GGA-PBE run on Sc3Al2N5 (space group I4/mmm) (remark: doubtful: so small a gap may close between the k-points) finished: theoretical band gap = 0.09 eV
SCAN run on SrZrCO (space group P3m1) finished: theoretical smallest direct gap = 1.921 eV
MACE-MPA-0 (machine-learned potential) run on Ga6Al2NAs7 (space group P3m1) finished: elastic constant C44 = 28.41 GPa, Poisson's ratio (Hill average) = 0.331, Vickers hardness (empirical estimate) = 4.219 GPa, longitudinal speed of sound in a polycrystal = 4.823 km/s, transverse speed of sound in a polycrystal = 2.426 km/s, elastic Debye temperature = 288.6 K
r²SCAN run on PbSiCSe (space group R3m), at 2 GPa finished: volume = 22.7 Å³/atom
GGA-PBEsol run on TaSiC2 (space group P3m1) finished: resistivity times mean free path, ρλ (mean over directions) = 13.46 10⁻¹⁶ Ω m², resistivity times mean free path, ρλ (in the basal plane) = 14.59 10⁻¹⁶ Ω m², resistivity times mean free path, ρλ (along c) = 11.65 10⁻¹⁶ Ω m², Poisson's ratio (Hill average) = 0.292, longitudinal speed of sound in a polycrystal = 6.560 km/s, transverse speed of sound in a polycrystal = 3.553 km/s
GGA-PBEsol run on Al (space group Fm-3m) finished: volume = 16.2 Å³/atom; vs lab value: volume 16.60 Å³/atom (diffraction)
GGA-PBEsol run on Ba2HfTiO6 (space group Fm-3m) (remark: doubtful: the cells may differ in a second way, such as a distortion that only some of them made, so their differences needn't come from the stated change) finished: theoretical band gap = 2.33 eV; vs lab value: BaHf0.5Ti0.5O3 (alloy, amorphous): optical gap 4.6 eV (film, direct allowed transition fit, spectroscopic ellipsometry)
GGA-PBE run on In2S3 (space group R-3c) finished: lattice constant a = 6.666 Å, lattice constant c = 17.89 Å, density = 4.715 g/cm³, mean distance to the nearest neighbour = 2.594 Å, shortest distance from S to its first shell of neighbours = 2.594 Å, longest distance from S to its first shell of neighbours = 2.735 Å; vs lab value: a = 6.561, c = 17.57 Å (diffraction); In2S3 (β, I41/amd): density 4.63 g/cm³ (300 K)
PET-OMat-S (machine-learned potential) run on NaAlSi (space group P4/nmm), +0.75% biaxial strain in the (001) plane finished: lowest optical phonon at the zone centre (negative if imaginary) = 108.4 cm⁻¹
PET-OMat-S (machine-learned potential) run on NaMnF4 (space group P21/c), +1% biaxial strain in the (001) plane finished: energy relative to the unstrained cell = 0.634 meV/atom, mean in-plane stress, positive in tension = 0.740 GPa
GGA-PBEsol run on GeP, sheet, +2.25% biaxial strain in its plane finished: theoretical band gap = 1.39 eV
GGA-PBE run on CdZnS2 (space group P-4m2) finished: mean electron mass = 0.14 m_e
SevenNet-0+D3(BJ) (machine-learned potential) run on In2GaAlO6 (space group R3), +1.5% biaxial strain in the (10-10) plane finished: volume = 11.2 Å³/atom
MS2 run on CsCl-type TiCu finished: volume = 14.2 Å³/atom; vs lab value: TiCu (P4/mmm): volume 14.08 Å³/atom (diffraction)
PBE+D3(BJ) run on Mo4S5Se3 (space group Pm) finished: hole mass (harmonic mean over directions) = 0.792 m_e
LDA run on CsBiF4 (space group R-3m) (remark: doubtful) finished: mean electron mass = 1.23 m_e
Tersoff (force field) run on zinc-blende SiGe, -0.8% biaxial strain in the (110) plane (remark: without LO-TO splitting) finished: top optical phonon = 456 cm-1; vs lab value: Si0.5Ge0.5 (diamond-type random alloy, Fd-3m): highest zone-centre phonon 490 cm⁻¹ (film, 300 K, Raman scattering)
GGA-PBEsol run on Au2Br3 (space group R-3c) finished: density of states within about 0.2 eV of the Fermi level = 0.823 states/eV per atom
rSCAN run on C11b NbSi2 (remark: doubtful: it includes the strain energy of another functional's geometry) finished: energy of formation = -0.41 eV/atom; vs lab value: NbSi2 (P6222): formation enthalpy -138 kJ/mol (298 K)
LDA run on TaNb4N5 (space group P-6m2) (remark: doubtful: it includes the strain energy of another functional's geometry) finished: energy of formation = -1.58 eV/atom
GGA-PBE run on Co3Fe (space group Pm-3m) finished: bulk modulus = 202 GPa
WC run on In (space group I-43d), -3% biaxial strain in the (001) plane, other dimensions held (remark: doubtful: the k-mesh, or the interpolation on it, may be too coarse) finished: density of states within about 0.2 eV of the Fermi level = 0.475 states/eV per atom
GGA-PBEsol run on YSc3InN5 (space group R3m), +3.6% biaxial strain in the (0001) plane finished: strain normal to the (0001) plane = -1.875 %
EAM (force field) run on Pt3Fe (space group Pm-3m), on the lattice of Ni3Fe finished: shear modulus (Hill average) = 63.09 GPa, Young's modulus (Hill average) = 183.3 GPa, elastic constant C11 = 670.1 GPa, elastic constant C12 = 637.0 GPa, elastic constant C44 = 140.6 GPa, Poisson's ratio (Hill average) = 0.453